* Cu₄Mn₂SnPtS₈ (No. 38): DFT (PBE) (remark: doubtful: it includes the strain energy of another functional's geometry) formation energy -0.3 eV per atom
* Sn₄S₃Se (No. 44), Ag at the Sn position (next to 5 S), 1 in 12: rev-vdW-DF2 calculated largest gap near EF 0.524 eV, calculated HOMO-LUMO gap 0.000 eV; vs observed: SnS0.75Se0.25 (alloy, orthorhombic, Pnma): smallest direct gap 1.2 eV (film, UV-Vis transmission)
* zinc blende GeC, neutral vacant C site, 32-atom cell: DFT (r2SCAN) largest local spin magnetic moment μ_spin 0.186 Bohr magnetons
* calcium magnesium arsenide (CaMg₂As₂) (No. 164), neutral vacant As site, 30-atom cell: DFT (PBE) (remark: doubtful) total magnetic moment per cell 0.334 Bohr magnetons, largest local spin magnetic moment μ_spin 0.010 Bohr magnetons
* Al2Cu (Pmmm), neutral Al vacancy (next to 10 Al and 2 Cu), 36-atom cell: DFT (PBEsol) mean outward relaxation of the nearest neighbours around the defect -0.052 Å, largest displacement magnitude among host-lattice atoms 0.097 Å
* lead tin oxide (PbSn₃O₄) (No. 25), free-standing 2D crystal, 2 layers: hybrid DFT (HSE06) calculated energy band gap 1.8 eV
* SiP (No. 12), free-standing 2D crystal, 2 layers: HSE06@PBE calculated energy band gap 2.0 eV; vs observed: bulk SiP (Cmc21): band gap 1.71 eV
* intermetallic CoCu (11-20) (No. 187), 7.4 Å film: DFT (PBE) (remark: doubtful: it includes the strain energy of another functional's geometry) surface energy per unit area 2.4 J/m^2
* Al₂TeSe (No. 160), free-standing 2D crystal, 3 layers: PET-MAD-S 1.6+D3(BJ) (machine-learned potential) energy of cleavage 0.2 J/m^2
* Cd₂HgSeTe₂ (11-20) (No. 156), 4.5 Å film: DFT (PBEsol) surface energy per unit area 0.2 J/m^2
* Mo₄S₇Te (No. 6): GFN1-xTB (tight binding) (remark: doubtful: it relaxed to a cell whose proportions differ from the given one's by over 8%) calculated largest gap near EF 0.834 eV, calculated HOMO-LUMO gap 0.834 eV
* L12 Fe₃Pt (No. 221), Co at the Fe position, 8.33% Co: DFT (PBEsol) DOS near EF (about ±0.4 eV) 1.070 states/eV per atom, spin polarization P close to the Fermi level -48.46 %, total magnetic moment per cell 33.01 Bohr magnetons, largest local spin magnetic moment μ_spin 2.773 Bohr magnetons
* LiCoO2 (P4/mmm): WC calculated energy band gap 0.0 eV
* rock salt PbS (001), 9.0 Å film: DFT (PBEsol) VBM depth below vacuum 4.6 eV; vs observed: PbS (Fm-3m): ionisation energy 5 eV (photoemission threshold)
* indium gallium aluminum antimonide (InGaAl₂Sb₄) (No. 121), neutral Ga antisite on the Al site, 32-atom cell: DFT (r2SCAN) mean outward relaxation of the nearest neighbours around the defect -0.009 Å, largest displacement magnitude among host-lattice atoms 0.010 Å
* α-TiNBr, free-standing 2D crystal, 1 layer: hybrid DFT (HSE06) calculated minimum direct energy gap 1.621 eV